Simulation summary

layered lithium cobaltate in R$\bar{3}$m, rhombohedral / PBE0 / effective isotropic shear modulus μ 104 GPa / polycrystalline elastic modulus E 259 GPa / Poisson's ratio (polycrystalline average) 0.243 / elastic tensor component C$_{11}$ 421 GPa / elastic tensor component C$_{12}$ 108 GPa / elastic tensor component C$_{13}$ 64.6 GPa [measured: shear modulus 80 GPa (pulse-echo ultrasound), Young's modulus 198 GPa (pulse-echo ultrasound), Poisson's ratio 0.24 (pulse-echo ultrasound)]
tetragonal Cr$_5$Ge$_3$ in I4/mcm, tetragonal / HSE06+D3 (remark: in its own antiferromagnetic order) / net magnetic moment μ 0.00 μ_B/atom
B2 IrY in Pm$\bar{3}$m, cubic / MS2 / enthalpy of formation -0.68 eV atom⁻¹ [measured: formation enthalpy -132 kJ/mol (powder, direct synthesis calorimetry at 1473 K)]
rock-salt lithium chloride in Fm$\bar{3}$m, cubic / r2SCAN0 / lattice constant a 5.093 angstrom [measured: a = 5.13 Å (cF8)]
DyFeO3 in Pnma / BLYP (remark: of the electrons alone, at long wavelengths) / refr. index 3.45 / linear birefringence 0.206 [measured: size of the birefringence 0.034 (orthorhombic perovskite, at 633 nm)]
orthorhombic LaNiC$_2$ (lanthanum nickel dicarbide) in Amm2, orthorhombic / vdW-DF2 / lattice constant a 4.091 angstrom / b 4.643 angstrom / unit-cell edge length c 6.381 angstrom [measured: a = 3.957, b = 4.561, c = 6.199 Å (orthorhombic CeNiC2 type, 300 K, neutron powder diffraction, on the paper's own axes)]
post-perovskite CaO$_3$Pt / revTPSS / enthalpy of formation -1.60 eV atom⁻¹
LaPO4 in P21/c / optB86b-vdW / effective isotropic shear modulus μ 52.8 GPa / polycrystalline elastic modulus E 137 GPa / Poisson's ratio (polycrystalline average) 0.300 / elastic tensor component C$_{11}$ 246 GPa / elastic tensor component C$_{12}$ 70.6 GPa / elastic tensor component C$_{13}$ 68.3 GPa [measured: shear modulus 52 GPa (monazite), Young's modulus 133 GPa (monazite), Poisson's ratio 0.28 (monazite)]